Computed values

formula; symmetry; case; method; remark; result; observed
BaGdO6I; P312; -; r²SCAN+SOC; -; theoretical E_g 2.64 eV; -
MnGe4S5; I4; -; PET-OMat-S (machine-learned potential); not the ground state; "elastic constant C44 2.72 GPa; ν (Hill average) 0.307; v_L (polycrystal) 3.540 km/s; aggregate shear-wave velocity V_S 1.869 km/s; Debye temperature (elastic) 228.1 K"; -
PbCaZnS3; Cmcm; -; DFT (PBEsol); -; cell volume per atom 22.4 Å^3/atom; -
PbTaNbO6; P1; -; sX-LDA; -; theoretical E_g 3.75 eV; -
Ga4TeS3; Pm; P1 order with 39% unlike pairs; N12; doubtful: it includes the strain energy of another functional's geometry; formation enthalpy -0.50 eV atom⁻¹; -
Co2Cu3Au3; P2/m; -; MACE-MPA-0 (machine-learned potential); -; cell volume per atom 14.3 Å^3/atom; -
CoNi2Cu2; P-3m1; -; AM05; doubtful: it includes the strain energy of another functional's geometry; formation enthalpy 0.02 eV atom⁻¹; -
Nb2C; P-3m1; -; DFT (PBEsol); -; average DOS within approximately ±0.2 eV of the Fermi level 0.486 states/eV per atom; -
MgGe2; P6/mmm; -; DFT-LDA; -; cell volume per atom 18.7 Å^3/atom; -
Cs2InSb; P2_1/m; +0.5% uniaxial strain along [010]; r2SCAN meta-GGA; -; cell volume per atom 49.8 Å^3/atom; -
Al3P2As; C2/c; -; BEEF-vdW; -; cell volume per atom 17.0 Å^3/atom; -
Pu2SOF2; P-4m2; P-4m2 order with 100% unlike pairs; HSE12; -; magnetic moment per atom 1.67 Bohr magnetons per atom; -
Cs2MgSnSe4; I-42m; -; r2SCAN meta-GGA; -; formation enthalpy -1.17 eV atom⁻¹; -
NiO; Fm-3m; +0.8% biaxial strain in the (001) plane; DFT-LDA; "not the ground state; doubtful"; cell volume per atom 8.4 Å^3/atom; unstrained NiO (Fm-3m): volume = 9.11 Å³/atom (diffraction)
Ti2MoSn; P4_2/mmc; -; DFT (PBEsol); -; formation enthalpy -0.25 eV atom⁻¹; -
Ti3S5Se; R3; -; rev-vdW-DF2; -; average DOS within approximately ±0.2 eV of the Fermi level 0.205 states/eV per atom; -
C12H12Cl4N2Ni; P-1; on the lattice of C12H12Cl4N2Pd; HISS; -; theoretical E_g 3.02 eV; -
CaAu4Sb2; R-3m; -; HSE06 hybrid DFT; doubtful: it includes the strain energy of another functional's geometry; formation enthalpy -0.33 eV atom⁻¹; -
TaMo2S3Se3; Cm; +1% biaxial strain in the (001) plane; r²SCAN+D3(BJ); -; theoretical E_g 0.00 eV; -
Ru3Co; Immm; -; MACE-MPA-0 (machine-learned potential); -; cell volume per atom 13.4 Å^3/atom; -
Ga7P2Bi4Sb; R3m; -; HSE06 hybrid DFT; doubtful; theoretical E_g 0.26 eV; -
ErV2; P6/mmm; -; DFT (PBEsol); -; "mass density 8.732 g/cm^3; average nearest-neighbor distance 2.704 angstrom; lattice constant a 4.529 angstrom; unit-cell edge length c 2.882 angstrom; average nearest-neighbor distance at the 2-coordinate Er site 2.882 angstrom"; -
AgAu2Pb; Cmc2_1; -; WC; doubtful; average DOS within approximately ±0.2 eV of the Fermi level 0.380 states/eV per atom; -
IrCo; Pm-3m; -; PBEsol+DMFT; not the ground state; "largest persistent d-electron local moment in the paramagnet 1.011 Bohr magnetons; largest unscreened (instantaneous) d-shell local moment 1.710 Bohr magnetons; quasiparticle mass enhancement factor m*/m_b 2.305"; -
FePt2Ni; Pmmm; -; r2SCAN meta-GGA; -; cell volume per atom 13.5 Å^3/atom; -
TiMo4In; F-43m; on the lattice of TiFe4In; HSE06 hybrid DFT; -; theoretical E_g 0.00 eV; -
Pb4HgTe5; I4/mmm; -1% biaxial strain in the (001) plane; r2SCAN meta-GGA; -; strain perpendicular to the (001) plane 0.343 %; -
CaCrRh2; P4/mmm; -; DFT (PBEsol); -; "average DOS within approximately ±0.2 eV of the Fermi level 0.802 states/eV per atom; Fermi-surface average of v_F 3.154 10⁵ m/s; spin polarisation near the Fermi level 35.30 %; isotropic shear modulus μ (Hill approximation) 53.63 GPa; polycrystalline Young's modulus (Hill) 141.3 GPa; elastic constant C11 195.7 GPa"; -
Ge2S3H2; R-3; -; rev-vdW-DF2; -; cell volume per atom 20.5 Å^3/atom; -
AuPbBi; F-43m; -; MACE-MPA-0 (machine-learned potential); -; cell volume per atom 29.6 Å^3/atom; -
Ca2Ti2SnO8; C2/m; -; r2SCAN meta-GGA; -; orientationally averaged effective hole mass (harmonic average) 2.514 m₀; -
Ti2CuAl2; R3m; +1% uniaxial strain along [0001]; EAM (force field); -; "energy relative to the unstrained structure 0.512 meV per atom; uniaxial stress (tension positive) 0.996 GPa"; -